Computed values

crystal & space group & case & lab value & method & remark & result \\
\hline
NaCaAs & F-43m, cubic & - & - & PET-OMAD-S (machine-learned potential) & - & volume 27.1 A^3/atom \\
FeB-type TiSi & Pnma & +3.38% shear strain between [100] and [010] & - & LDA & - & near-Fermi-level density of states (DOS, window half-width ≈ 0.2 eV) 0.319 states/eV per atom; strain energy Es 8.414 meV/atom; shear component of the stress tensor 5.614 GPa \\
MgY2F8 & C2/m, monoclinic & +3% strain applied along the [010] axis & - & PBEsol & - & calculated energy band gap 7.24 eV \\
Mn2CoSn & F-43m, cubic & - & saturation moment per atom 0.745 μB (polycrystal, 5 K, SQUID) & HSE06 & - & net magnetic moment μ 2.27 μB per atom \\
WTiSiN & Pmm2, orthorhombic & - & - & r²SCAN+D3(BJ)-ATM & - & calculated energy band gap 0.00 eV \\
La6ZnGaIn4 & I4/mmm, tetragonal & - & - & r²SCAN & - & formation enthalpy -0.59 eV/atom \\
In4TeSeS2 & Cm, monoclinic & - & - & SCAN & doubtful: it includes the strain energy of another functional's geometry & formation enthalpy -0.58 eV/atom \\
AuSnSb & P3m1 & - & - & HSE06 & - & calculated energy band gap 0.00 eV \\
MgHgZnCdTe4 & Cm, monoclinic & -3% (010) biaxial strain, out-of-plane dimension fixed & - & r²SCAN & - & calculated minimum direct band gap 1.152 eV \\
LaAu2ZnGa & I-4m2, tetragonal & - & - & TM & - & volume 20.6 A^3/atom \\
Ta3Ga & Pm-3n, cubic & - & - & r²SCAN & - & mass density 14.76 g/cm3; ⟨dNN⟩ 2.659 Å; a-axis lattice constant 5.166 Å; average of the 14 shortest interatomic distances from the Ta site 3.002 Å \\
CsRb3Br8 & Cm & - & - & PBEsol & - & volume 41.0 A^3/atom \\
GeSi2 & Imma, orthorhombic & (001) plane strained biaxially by -3% & - & r²SCAN & - & volume 20.1 A^3/atom \\
Zr2PtAl3 & P3m1, trigonal & - & - & r²SCAN+SOC & - & near-Fermi-level density of states (DOS, window half-width ≈ 0.2 eV) 0.643 states/eV per atom \\
Ag2CdPbS2Se2 & Fmm2 & - & - & AM05 & - & near-Fermi-level density of states (DOS, window half-width ≈ 0.2 eV) 0.292 states/eV per atom \\
CsC & P-62m, hexagonal & - & - & r²SCAN & without LO-TO splitting & ω_max(Γ) 1874 cm-1 \\
NaCO3 & R-3c & - & - & TM & doubtful: the average over energy may be far from the value at the Fermi level itself, and can even change the other way & near-Fermi-level density of states (DOS, window half-width ≈ 0.2 eV) 0.795 states/eV per atom \\
orthorhombic silicon disulfide & - & -1% strain applied along the [100] axis & unstrained SiS2 (bulk chain structure of edge-sharing tetrahedra, Ibam): highest zone-centre phonon 630 cm⁻¹ (Raman) & r²SCAN+D3(BJ) & without LO-TO splitting & ω_max(Γ) 626 cm-1 \\
CuHg2GaSeS3 & P1, triclinic & - & - & vdW-DF-cx & - & formation enthalpy -0.47 eV/atom \\
Mg6ZnSe3Te4 & R3m, rhombohedral & - & - & HSE06 & - & calculated minimum direct band gap 2.569 eV \\
FrPdO2 & Cmcm, orthorhombic & - & - & PBEsol & - & volume 24.6 A^3/atom \\
ordered Cd0.75Hg0.25Se & I-42m, tetragonal & - & - & Stillinger-Weber (force field) & - & volume 27.8 A^3/atom \\
Heusler MnPd2In & - & under 5 GPa pressure & - & PET-OMat-S (machine-learned potential) & - & min. optical phonon freq. at Γ (imag. as negative) 117.3 cm-1 \\
Pt2CuAl6 & P-3m1, trigonal & - & - & r²SCAN+SOC & - & near-Fermi-level density of states (DOS, window half-width ≈ 0.2 eV) 0.330 states/eV per atom \\